Computed values

Task: estimate the AM05 result for Ag₂HfMgSe₄ (#82).
Answer: mh* (harmonic average over directions) 1.076 mₑ

Task: estimate the rVV10 result for C₁₀H₆Cl₆N₂O₂ (#2) (remark: doubtful).
Answer: mh* (harmonic average over directions) 4.883 mₑ

Q: What does PBEsol give for Ba₂GaNbO₆ (#123) ([100] axis strained uniaxially by -2.4%) (remark: doubtful)?
A: The mh* (harmonic average over directions) is 1.417 mₑ.

Q: What does r2SCAN give for Ba₂O₆TeZn (#166) (remark: doubtful)?
A: The mh* (harmonic average over directions) is 1.851 mₑ.

Task: estimate the r2SCAN result for CaO₄Te (#88) (remark: doubtful).
Answer: mh* (harmonic average over directions) 2.119 mₑ

Task: estimate the r2SCAN result for Cd₃Pb₃S₂Se₄ (#164).
Answer: mh* (harmonic average over directions) 0.351 mₑ, G_VRH 28.46 GPa, Young's modulus E in the Hill approximation 74.16 GPa, elastic stiffness c11 97.31 GPa and elastic stiffness c12 43.77 GPa

Q: What does r2SCAN+D4 give for C₂₂H₁₂S₂ (#4) (at 6 gigapascals)?
A: The mh* (harmonic average over directions) is 1.660 mₑ.

Task: estimate the r2SCAN+rVV10 result for C₂₂H₂₄Se₄ (#2) (lattice parameters set to C₂₂H₂₄S₄ values).
Answer: mh* (harmonic average over directions) 1.593 mₑ

Q: What does MGGAC give for K₂Se₅ (#12) (at 4 gigapascals)?
A: The mh* (harmonic average over directions) is 0.415 mₑ.

Task: estimate the M11-L result for RbVP2O8 (C2/m) (remark: doubtful).
Answer: mh* (harmonic average over directions) 3.264 mₑ

Q: What does HLE16 give for C₄H₄N₆S₂ (#15) (at 8 gigapascals) (remark: doubtful)?
A: The mh* (harmonic average over directions) is 2.705 mₑ.

Task: estimate the r2SCAN result for orthorhombic GeS (#62) ([010]–[001] shear strain: +5.4%).
Answer: mh* (harmonic average over directions) 0.994 mₑ and median optical transition energy 4.404 eV
When unstrained GeS (orthorhombic layered, Pnma) is measured, the hole mass is 2.44 m_e (along c, 77 K, ARPES).